Simulation summary

Cs<sub>2</sub>SI<sub>2</sub>Br<sub>4</sub> in I4/mmm | PET-MAD-S 1.6 (machine-learned potential) | elastic modulus C<sub>44</sub>: 7.84 GPa | ν<sub>H</sub>: 0.298 | polycrystalline longitudinal sound velocity: 2.069 km s⁻¹ | polycrystalline shear wave velocity: 1.110 km s⁻¹ | Debye temperature from elastic constants: 110.8 K
PtSnTiS<sub>6</sub> in P3m1, -1.6% biaxial strain parallel to (0001) | ωB97X | calculated smallest valence-to-conduction band gap at the same k-point: 5.700 eV
Bi<sub>2</sub>Eu<sub>2</sub>Yb<sub>2</sub>O in I4/mmm | rMS-RPBEl (remark: 4f moments left out) | spin polarization P close to the Fermi level: 98.79 % | largest local magnetic moment (spin contribution): 6.637 μ_B
Ti3VS3Se5 in P3m1 | rev-vdW-DF2 | calculated VBM–CBM gap: 0.00 eV
Al<sub>2</sub>Ga<sub>3</sub>Zr<sub>3</sub> in Pmmm | r2SCAN+SOC | DOS within ~0.2 eV of E<sub>F</sub>: 0.453 states/eV per atom
Sb<sub>2</sub>Ga<sub>2</sub>SSe<sub>5</sub> in P-3m1 | PBEsol+D3(BJ) | DOS within ~0.2 eV of E<sub>F</sub>: 0.176 states/eV per atom
cubic SrHfO3 in Pm-3m, started as Pm-3m | GW (G0W0@PBE) | calculated VBM–CBM gap: 5.57 eV; vs experiment: band gap 6.1 eV (cubic perovskite)
InTi<sub>4</sub>N<sub>2</sub>S in P-6m2 | DFT-PBEsol | E<sub>form</sub>: -1.50 eV/atom
IrRu<sub>5</sub> in Cmmm | N12 | DOS within ~0.2 eV of E<sub>F</sub>: 1.034 states/eV per atom
MoCrNb<sub>4</sub>B<sub>4</sub> in P4/m | rev-vdW-DF2 | E<sub>form</sub>: -0.67 eV/atom
MoTa in Fd-3m, fixed WMo cell | DFT-PBEsol | bulk modulus B: 299 GPa
AgLi<sub>2</sub>AsSeS<sub>3</sub> in Cm, +2.4% biaxial strain parallel to (100), zero out-of-plane strain | DFT-HSE06 | average nearest-neighbour interatomic distance: 2.324 angstrom | smallest first-neighbour distance of silver: 2.607 angstrom | longest Ag bond length in the first coordination shell: 2.705 angstrom
PbTiTeO6 in P-6c2 | DFT-r2SCAN | elastic modulus C<sub>13</sub>: 57.39 GPa | elastic modulus C<sub>33</sub>: 119.4 GPa | elastic modulus C<sub>44</sub>: 29.24 GPa | ν<sub>H</sub>: 0.335 | polycrystalline longitudinal sound velocity: 5.048 km s⁻¹ | polycrystalline shear wave velocity: 2.515 km s⁻¹
Zn<sub>2</sub>CaO<sub>3</sub> in P3m1, P = 3 GPa | DFT-PBEsol (remark: doubtful) | static k value: 9.3
ScHfPt4Si2 in Amm2 | DFT-PBEsol (remark: without LO-TO splitting) | highest Γ-point phonon frequency: 392 1/cm
Ga<sub>5</sub>Mn<sub>2</sub> in P4/mbm, -3% biaxial strain parallel to (001) | DFT-r2SCAN | DOS within ~0.4 eV of E<sub>F</sub>: 0.335 states/eV per atom | spin polarization P close to the Fermi level: 7.93 % | largest local magnetic moment (spin contribution): 2.809 μ_B | direction-averaged in-plane stress σ<sub>ip</sub> (positive for tension): -8.179 GPa; vs experiment: unstrained Ga5Mn2 (P4/mbm): ordered moment 1.777 μB (for Mn, neutron diffraction)
Mo<sub>2</sub>TaTe<sub>6</sub> in C2/m | rev-vdW-DF2 | DOS within ~0.2 eV of E<sub>F</sub>: 0.315 states/eV per atom
WMoC<sub>2</sub> in P-6m2 | RPA@r2SCAN | E<sub>form</sub>: -0.20 eV/atom
BaVS3 in Pm-3m, at 4 GPa | rev-vdW-DF2 | DOS within ~0.2 eV of E<sub>F</sub>: 0.515 states/eV per atom | spin polarization P close to the Fermi level: 14.70 %
Co<sub>3</sub>NbV<sub>2</sub> in P4/mmm | DFT-r2SCAN (remark: doubtful: it relaxed to a cell whose proportions differ from the given one's by over 8%) | elastic modulus C<sub>13</sub>: 161.0 GPa | elastic modulus C<sub>33</sub>: 305.6 GPa | elastic modulus C<sub>44</sub>: 107.2 GPa | largest local magnetic moment (spin contribution): 1.610 μ_B | ν<sub>H</sub>: 0.304 | polycrystalline longitudinal sound velocity: 6.362 km s⁻¹
SnCrCs<sub>4</sub>Br<sub>12</sub> in R-3m | r2SCAN+rVV10 | calculated VBM–CBM gap: 0.00 eV
Mo<sub>4</sub>Co<sub>2</sub>Ta<sub>3</sub> in P-3m1, fixed Ta<sub>3</sub>W<sub>2</sub>Mo<sub>4</sub> cell | DFT-r2SCAN | average nearest-neighbour interatomic distance: 2.732 angstrom | ⟨d<sub>NN</sub>⟩ (Co site, 14-fold coordination): 2.952 angstrom
C<sub>5</sub>H<sub>6</sub>N<sub>2</sub>O<sub>5</sub> in P-1, P = 1 GPa | DFT (LDA) | m<sub>e</sub>*: 4.10 m_0
CrBaF<sub>6</sub> in R-3m, treated as non-magnetic | DFT-r2SCAN | DOS within ~0.4 eV of E<sub>F</sub>: 1.036 states/eV per atom | total energy with respect to the ferromagnetically initialized calculation: 1554 meV per Cr atom
NiCo<sub>3</sub>Mn<sub>4</sub> in P4/mmm | DFT-r2SCAN | polycrystalline longitudinal sound velocity: 6.478 km s⁻¹ | polycrystalline shear wave velocity: 3.680 km s⁻¹ | Debye temperature from elastic constants: 536.5 K
Mn2V2O7 in C2/c | DFT-r2SCAN | E<sub>form</sub>: -2.42 eV/atom
SiC in P3m1, -2% strain applied along the [1-100] axis | B1WC | calculated VBM–CBM gap: 2.43 eV; vs experiment: unstrained SiC (4H polytype, P63mc): band gap 3.26 eV
Cr<sub>2</sub>Y<sub>2</sub>C<sub>3</sub> in C2/m, -1% biaxial strain parallel to (001) | DFT-r2SCAN | V/N: 13.2 Å3/atom
K2SnSeTe in P21/m | MS2 | V/N: 39.0 Å3/atom
InSeBr in P3m1 | HSE06+D3 | m<sub>e</sub>*: 0.21 m_0
Pb<sub>5</sub>Au<sub>2</sub> in R-3m | PET-OMAD-S (machine-learned potential) | V/N: 28.6 Å3/atom
Nb<sub>13</sub>CuO<sub>33</sub> in C2/m, +4.5% biaxial strain parallel to (100) | DFT-HSE06 | calculated smallest valence-to-conduction band gap at the same k-point: 2.518 eV | strain energy: 45.91 meV atom⁻¹ | direction-averaged in-plane stress σ<sub>ip</sub> (positive for tension): 10.44 GPa